Computed values

1. thallium bismuth telluride in R-3m: r2SCAN+D3 enthalpy of formation -0.35 eV/atom
2. rock-salt RbCl in Fm-3m: PET-OMAD, Reuss's bound at 300 K, on a structure that the potential relaxed and DFT didn't compression modulus 14 GPa [expt.: bulk modulus 16 GPa (NaCl type)]
3. In5CoCe in P4/mmm: DFT (PBEsol) spin magnetic moment μS on the cerium atom 0.60 μ_B, spin magnetic moment μS on the cobalt atom 0.00 μ_B
4. Cu2Cs3I5 in Pnma: DFT (r2SCAN) cohesive energy (Ec) 2.79 eV/atom
5. sanbornite (barium disilicate): revPBE+D3 a-axis length 13.603 Å, b-axis lattice constant 7.717 Å, unit-cell parameter c 4.605 Å [expt.: a = 13.53, b = 7.69, c = 4.63 Å (diffraction, on the paper's own axes)]
6. C54 titanium disilicide: BLYP polycrystalline shear modulus G 91.5 GPa, polycrystalline elastic modulus E 217 GPa, Poisson's ratio of a randomly oriented polycrystal 0.187, elastic modulus C11 241 GPa, elastic modulus C12 20.5 GPa, elastic modulus C13 80.5 GPa [expt.: shear modulus 116.9 GPa (single crystal, Hill average of Nakamura's measured elastic constants), Young's modulus 258.9 GPa (293 K), Poisson's ratio 0.24]
7. wurtzite-derived Zn2PN3: vdW-DF2 enthalpy of formation -0.28 eV/atom
8. VNaSi2O6 in C2/c: r2SCAN+U (remark: in its own antiferromagnetic order) net magnetization 0.00 Bohr magnetons per atom